{"compound": "PdCo₂NiSi₈", "space_group": "C2/m", "method": "LDA", "theoretical E_gap [eV]": 0.00}
{"compound": "HZO", "space_group": "P4̄m2", "system": "-1.5% (100) biaxial strain", "method": "r2SCAN", "theoretical Eg (direct) [eV]": 4.871}
{"compound": "CdZn₃Se₂Te₂", "space_group": "Pm", "system": "-1.2% (001) biaxial strain", "method": "PBEsol", "mean atomic volume [A^3/atom]": 26.0}
{"compound": "Pb₂SnTiO₆", "space_group": "P4mm", "system": "+2% (001) biaxial strain", "method": "PBEsol", "mean atomic volume [A^3/atom]": 13.4}
{"compound": "rutile CrO2", "space_group": "P42/mnm", "system": "+1.5% uniaxial strain along [001]", "method": "PBEsol", "strain averaged over the two transverse directions [%]": -0.490}
{"compound": "MnFeRuNi₅", "space_group": "Pmm2", "method": "PET-OMat-S (machine-learned potential)", "bulk elastic modulus [GPa]": 171}
{"compound": "Pb4SnSe4Te", "space_group": "R3m", "method": "rev-vdW-DF2", "a-axis length [angstrom]": 4.391, "c lattice constant [angstrom]": 53.76, "theoretical density [g/cm3]": 7.720, "average distance from each atom to its closest neighbor [angstrom]": 3.081, "minimum first-shell coordination distance d_min of Pb [angstrom]": 3.082, "maximum distance from Pb to its first-shell neighbors [angstrom]": 3.230}
{"compound": "CrFeO₃", "space_group": "R3c", "system": "-1% (0001) biaxial strain", "method": "rigid-ion Morse (force field)", "energy relative to the unstrained structure [meV/atom]": 2.488, "average in-plane normal stress (+ tensile, − compressive) [GPa]": -4.152}
{"compound": "Hf₂NbGeO₈", "space_group": "C2/m", "method": "LDA", "remark": "doubtful", "density of electronic states g(E) within roughly 0.4 eV on either side of the Fermi level [states/eV per atom]": 0.172}
{"compound": "Ti4C3", "space_group": "R-3m", "method": "PBEsol", "a-axis length [angstrom]": 3.517, "c lattice constant [angstrom]": 24.22, "theoretical density [g/cm3]": 4.367, "average distance from each atom to its closest neighbor [angstrom]": 2.064, "minimum first-shell coordination distance d_min of C [angstrom]": 2.032, "maximum distance from C to its first-shell neighbors [angstrom]": 2.219}
{"compound": "MnVSi₂", "space_group": "P2₁", "method": "PBEsol", "mean atomic volume [A^3/atom]": 12.0}
{"compound": "LiMnVO₄", "space_group": "Cmcm", "method": "PBE+U", "E_form [eV atom⁻¹]": -2.38}
{"compound": "Al₃In", "space_group": "I4/mmm", "system": "-1% (001) biaxial strain", "method": "PBEsol", "remark": "doubtful: the k-mesh, or the interpolation on it, may be too coarse", "mean atomic volume [A^3/atom]": 18.5}
{"compound": "Mg₆SnZnSe₈", "space_group": "C2/m", "method": "LDA", "mean atomic volume [A^3/atom]": 20.7}
{"compound": "ThCr2Si2-type LaPd₂As₂", "system": "using the SrPd₂As₂ cell parameters", "method": "PBE", "theoretical E_gap [eV]": 0.00, "measured": "unstrained LaPd2As2 (ThCr2Si2 type, collapsed tetragonal, I4/mmm): band gap = 0 eV (a metal, no gap)"}
{"compound": "selenium", "space_group": "Pm3̄m", "method": "r²SCAN+D3(BJ)", "mean atomic volume [A^3/atom]": 21.9, "measured": "Se (P21/c): volume = 29.25 Å³/atom (150 K, diffraction)"}
{"compound": "Zn2SnGeN4", "space_group": "Pc", "system": "+1% uniaxial strain along [100]", "method": "PBEsol", "energy relative to the unstrained structure [meV/atom]": 1.004, "σ (uniaxial, tension positive) [GPa]": 2.731}
{"compound": "Ga₂NAs", "space_group": "P3m1", "method": "PBE", "a-axis length [angstrom]": 3.629, "c lattice constant [angstrom]": 6.099, "theoretical density [g/cm3]": 5.451, "average distance from each atom to its closest neighbor [angstrom]": 2.118}
{"compound": "SnSiO₄", "space_group": "P2₁", "system": "+2% (001) biaxial strain", "method": "PBEsol", "mean atomic volume [A^3/atom]": 18.5}
{"compound": "Mg3Au", "space_group": "P63/mmc", "system": "+1.6% biaxial strain in the (0001) plane", "method": "optB88-vdW", "mean atomic volume [A^3/atom]": 21.1, "measured": "unstrained Mg3Au (P63/mmc): volume = 19.72 Å³/atom (diffraction)"}
{"compound": "Si7C", "space_group": "P-43m", "system": "+3% uniaxial strain along [001]", "method": "PBE", "mean atomic volume [A^3/atom]": 17.8}
{"compound": "K₂Hg₃Si₂S₈", "space_group": "C2", "method": "PBE0@PBE", "theoretical Eg (direct) [eV]": 3.870}
{"compound": "MnFe₆Co", "space_group": "P4/mmm", "method": "PET-OMat-S (machine-learned potential)", "mean atomic volume [A^3/atom]": 11.3}
{"compound": "SnMoS4", "space_group": "P-6m2", "system": "+3% uniaxial strain along [0001]", "method": "GW (G0W0 from PBE)", "theoretical E_gap [eV]": 0.49}